Calculated properties

## K3P (P63/mmc)
DFT-HSE06 results
theoretical energy band gap: 0.89 eV

## Fe4AlGeSi4 (#51), without spin polarization
DFT-r2SCAN results
theoretical energy band gap: 0.00 eV

## Ti4Mn6AlGe (#164)
DFT-r2SCAN results
theoretical energy band gap: 0.00 eV

## cooperite (PtS)
DFT-HSE06 results
theoretical energy band gap: 1.71 eV
experiment: optical gap 0.8 eV (298 K)

## InGaSe2 (Pm)
DFT-HSE06 results
theoretical energy band gap: 1.36 eV

## AgCrVO4 (#129)
r2SCAN+U results
theoretical energy band gap: 0.40 eV

## LaYIrO5 (P21)
r2SCAN+rVV10 results
theoretical energy band gap: 0.00 eV

## LiTi2VS4 (#164)
DFT-r2SCAN results
theoretical energy band gap: 0.00 eV

## cadmoindite (CdIn2S4)
DFT-r2SCAN results
theoretical energy band gap: 1.77 eV
experiment: band gap 2.35 eV (single crystal, room-temperature optical absorption)

## BaCu3Ga5 (#127)
DFT-r2SCAN results
theoretical energy band gap: 0.00 eV

## RbCr3O8 (#147)
DFT-r2SCAN results
theoretical energy band gap: 1.42 eV

## Gd2RuO5 (#12)
DFT-r2SCAN results
theoretical energy band gap: 0.29 eV

## Ca4TiAs4 (#218)
DFT-r2SCAN results
theoretical energy band gap: 1.67 eV

## ordered Zr0.5Ti0.5O2 (#15)
DFT-r2SCAN results
theoretical energy band gap: 3.49 eV
experiment: Zr0.5Ti0.5O2 (alloy, Pbcn): band gap 3.65 eV (diffuse reflectance at room temperature)

## MgIrAs2Se6 (#29)
r2SCAN+rVV10 results
theoretical energy band gap: 0.41 eV

## CuIn2Ge2N5 (#9)
DFT-r2SCAN results
theoretical energy band gap: 0.20 eV

## YAl2N3 (#36)
DFT-r2SCAN results
theoretical energy band gap: 2.64 eV

## Ba4TiIr2O12 (#186)
DFT-HSE06 results
theoretical energy band gap: 1.92 eV

## AlPO4 (#4)
DD-RSH-CAM results
theoretical energy band gap: 11.10 eV
experiment: AlPO4 (phase not stated): optical gap 8.1 eV

## CuSe (#166)
DFT-HSE06 results
theoretical energy band gap: 0.00 eV

## Ba3BiAs (#62)
r2SCAN+rVV10 results
theoretical energy band gap: 0.93 eV

## corundum-type Ti2O3
DFT-HSE06 results
theoretical energy band gap: 1.71 eV
experiment: band gap 0.2 eV (corundum, 298 K)

## MgFe2O4 (#220)
DFT-HSE06 results
theoretical energy band gap: 3.43 eV

## Na2HfS3 (#12)
DFT-r2SCAN results
theoretical energy band gap: 2.46 eV

## Rb2PbAc6SnTe6 (#225)
DFT-HSE06 results
theoretical energy band gap: 0.00 eV

## Ta2MoFe6 (#194)
DFT-r2SCAN results
theoretical energy band gap: 0.00 eV

## Ta6Ni7 (#166)
DFT-r2SCAN results
theoretical energy band gap: 0.00 eV

## K3SmSb2 (#122)
HSEsol results
remark: 4f levels left out
theoretical energy band gap: 1.70 eV

## Cu4Mg3Fe2Al8Te20 (#121)
DFT-r2SCAN results
theoretical energy band gap: 0.30 eV

## CaAuGaO4 (#52)
DFT-r2SCAN results
theoretical energy band gap: 1.67 eV

## gamma-LiFeO2 (I41/amd)
r2SCAN+U results
theoretical energy band gap: 2.51 eV

## Si2BAs (P-42c)
HSE06 with spin-orbit coupling results
theoretical energy band gap: 0.00 eV